Simulation summary

With SevenNet-0 (machine-learned potential), we obtain for Cd2AsBr (P3m1) (remark: without LO-TO splitting) a top zone-centre optical mode of 197 1/cm.
With SevenNet-0+D3(BJ) (machine-learned potential), we obtain for trigonal ZrTiS₄ (P3̄m1) ((0001) plane strained biaxially by +1%) (remark: without LO-TO splitting) a top zone-centre optical mode of 334 1/cm.
Calculations on trigonal LaBiS₃ (P3m1) with PET-OMat-S (machine-learned potential) (remark: without LO-TO splitting) yield a top zone-centre optical mode of 246 1/cm.
Calculations on Hf2Ti3Mo3N8 (Pm) with PET-MAD-S 1.6 (machine-learned potential) (remark: without LO-TO splitting) yield a top zone-centre optical mode of 667 1/cm.
With DFT-LDA, we obtain for BaAlSiH (P3m1) (remark: without LO-TO splitting) a top zone-centre optical mode of 1243 1/cm.
With SevenNet-l3i5 (machine-learned potential), we obtain for hexagonal Cs₂Zn₃N₂S (P6/mmm) (remark: without LO-TO splitting) a top zone-centre optical mode of 780 1/cm.
Calculations on tetragonal Sr₂ZrTiO₆ (P4/mmm) with PET-OMat-S (machine-learned potential) (remark: without LO-TO splitting) yield a top zone-centre optical mode of 796 1/cm.
Experiment gives MnO (rock salt, paramagnetic, Fm-3m) a highest zone-centre phonon of 262.1 cm⁻¹ (300 K, inelastic neutron scattering). Calculations on MnO (P42/mmc) with SevenNet-0 (machine-learned potential) (remark: not the ground state; without LO-TO splitting) yield a top zone-centre optical mode of 407 1/cm.
Calculations on trigonal ZrSiC₂ (P3m1) with MACE-MPA-0 (machine-learned potential) (remark: without LO-TO splitting) yield a top zone-centre optical mode of 703 1/cm.
Calculations on tetragonal Fe₂PtPd (P4/mmm) with MACE-MPA-0 (machine-learned potential) (remark: without LO-TO splitting) yield a top zone-centre optical mode of 231 1/cm.
With GGA-PBE, we obtain for rhombohedral calcium hexafluoroplatinate (CaPtF₆) (R3̄) (remark: without LO-TO splitting) a top zone-centre optical mode of 596 1/cm.
With PET-OMat-S (machine-learned potential), we obtain for AgCrTe2 (R3m) (remark: without LO-TO splitting) a top zone-centre optical mode of 215 1/cm.
Calculations on trigonal PtMoS₄ (P3̄m1) with GFN1-xTB (tight binding) (remark: doubtful: it relaxed to a cell whose proportions differ from the given one's by over 8%; without LO-TO splitting) yield a top zone-centre optical mode of 321 1/cm.
With MACE-MPA-0 (machine-learned potential), we obtain for hexagonal WMoN₂ (P6₃/mmc) (remark: without LO-TO splitting) a top zone-centre optical mode of 604 1/cm.
With r²SCAN, we obtain for hexagonal La₅Pb₃Cl (P6₃/mcm) (remark: without LO-TO splitting) a top zone-centre optical mode of 201 1/cm.
Calculations on tetragonal Mg₂CdZnO₄ (P4/mmm) with r²SCAN (remark: without LO-TO splitting) yield a top zone-centre optical mode of 572 1/cm.